{"formula": "NiLa₃O", "sg": "Pm3̄m", "xc": "SG4", "lowest optical phonon at the zone centre (negative if imaginary) [cm⁻¹]": -51.11}
{"formula": "Ta₂Au", "sg": "P4/nmm", "xc": "GGA-PBEsol", "lowest optical phonon at the zone centre (negative if imaginary) [cm⁻¹]": 76.67}
{"formula": "CaCu5-type SrPt₅", "xc": "PET-OMat-S (machine-learned potential)", "lowest optical phonon at the zone centre (negative if imaginary) [cm⁻¹]": 64.21}
{"formula": "TiCuAl", "sg": "Imma", "xc": "EAM (force field)", "lowest optical phonon at the zone centre (negative if imaginary) [cm⁻¹]": -35.86}
{"formula": "La₂Co₂Al", "sg": "Immm", "xc": "MACE-MPA-0 (machine-learned potential)", "remark": "doubtful: it relaxed to a cell whose proportions differ from the given one's by over 8%", "lowest optical phonon at the zone centre (negative if imaginary) [cm⁻¹]": 57.25}
{"formula": "KLaBaF6", "sg": "P3", "xc": "r2SCAN meta-GGA", "remark": "doubtful", "lowest optical phonon at the zone centre (negative if imaginary) [cm⁻¹]": 20.16, "mean electronic relative permittivity": 2.399, "long-wavelength refractive index (mean over directions)": 1.549, "birefringence (extraordinary less ordinary index)": 0.018}
{"formula": "2-manganese tetraphosphide", "sg": "P1̄", "case": "biaxial ε∥ = -1%, (010) plane", "xc": "GGA-PBEsol", "lowest optical phonon at the zone centre (negative if imaginary) [cm⁻¹]": 160.0}
{"formula": "GeO₂ (germanium(IV) oxide)", "sg": "Ibam", "xc": "r2SCAN+D3(BJ)", "lowest optical phonon at the zone centre (negative if imaginary) [cm⁻¹]": -94.98, "mean electronic relative permittivity": 2.824, "long-wavelength refractive index (mean over directions)": 1.680, "lab value": "GeO2 (P42/mnm): electronic permittivity = 4.4 (along c); GeO2 (amorphous): refractive index = 1.607 (at 589 nm)"}
{"formula": "galena (lead monosulfide)", "sg": "Fm3̄m", "case": "shear strain of +1.5% between the [110] and [001] directions", "xc": "DFT-LDA", "lowest optical phonon at the zone centre (negative if imaginary) [cm⁻¹]": 72.81}
{"formula": "GeNb₃C₃Sn", "sg": "R3m", "xc": "HSE06 hybrid DFT", "lowest optical phonon at the zone centre (negative if imaginary) [cm⁻¹]": -40.21}
{"formula": "In2Ga4N3Sb3", "sg": "P3m1", "xc": "PET-OMat-S (machine-learned potential)", "lowest optical phonon at the zone centre (negative if imaginary) [cm⁻¹]": 24.69}
{"formula": "MgMn2P2", "sg": "P-3m1", "xc": "HSE06 hybrid DFT", "remark": "doubtful", "lowest optical phonon at the zone centre (negative if imaginary) [cm⁻¹]": 124.3}
{"formula": "Lu4O", "sg": "Pm-3m", "xc": "MACE-MPA-0 (machine-learned potential)", "lowest optical phonon at the zone centre (negative if imaginary) [cm⁻¹]": 80.63}
{"formula": "Sr₂ScO₃Cl", "sg": "P4/nmm", "case": "uniaxial [110] strain of -1.5%", "xc": "GGA-PBEsol", "lowest optical phonon at the zone centre (negative if imaginary) [cm⁻¹]": 48.88, "mean electronic relative permittivity": 3.921, "long-wavelength refractive index (mean over directions)": 1.980}
{"formula": "BaZnAl₃", "sg": "I4mm", "xc": "HSE06 hybrid DFT", "lowest optical phonon at the zone centre (negative if imaginary) [cm⁻¹]": 104.8}
{"formula": "Ir₅Cd", "sg": "P4/mmm", "xc": "GGA-PBEsol", "lowest optical phonon at the zone centre (negative if imaginary) [cm⁻¹]": 65.50}
{"formula": "MgSc₂Se", "sg": "R3̄m", "xc": "r2SCAN meta-GGA", "lowest optical phonon at the zone centre (negative if imaginary) [cm⁻¹]": 149.6, "resistivity from phonons at 300 K (in the basal plane) [μΩ cm]": 41.03, "resistivity from phonons at 300 K (along c) [μΩ cm]": 36.05, "electron-phonon coupling constant λ": 0.372, "electrons' mean free path at 300 K [nm]": 4.742}
{"formula": "FeRhCoSi", "sg": "F4̄3m", "case": "uniaxial [001] strain of +2%", "xc": "r2SCAN meta-GGA", "lowest optical phonon at the zone centre (negative if imaginary) [cm⁻¹]": 194.1}
{"formula": "CoCu₈", "sg": "I4/mmm", "xc": "r2SCAN meta-GGA", "lowest optical phonon at the zone centre (negative if imaginary) [cm⁻¹]": 141.3}
{"formula": "HgScAu₂Si₂", "sg": "P6̄m2", "case": "biaxial ε∥ = +4.5%, (0001) plane", "xc": "HSE06 hybrid DFT", "lowest optical phonon at the zone centre (negative if imaginary) [cm⁻¹]": 49.79}
{"formula": "Zn₂GeO₄ (zinc orthogermanate)", "sg": "I4̄2m", "case": "in the Zn₂SiO₄ lattice", "xc": "rigid-ion Morse (force field)", "lowest optical phonon at the zone centre (negative if imaginary) [cm⁻¹]": 191.4}
{"formula": "ZnCdHg2SeTe3", "sg": "Pmm2", "xc": "HSE06 hybrid DFT", "lowest optical phonon at the zone centre (negative if imaginary) [cm⁻¹]": 25.57}
{"formula": "ordered GaP₀.₈Sb₀.₂", "sg": "Imm2", "case": "biaxial ε∥ = +1%, (100) plane", "xc": "PET-MAD-S 1.6 (machine-learned potential)", "lowest optical phonon at the zone centre (negative if imaginary) [cm⁻¹]": 63.77}
{"formula": "HfTaTi2N4", "sg": "Pmm2", "xc": "GGA-PBEsol", "lowest optical phonon at the zone centre (negative if imaginary) [cm⁻¹]": 144.7, "electron-phonon coupling constant λ": 0.446, "electrons' mean free path at 300 K [nm]": 5.579}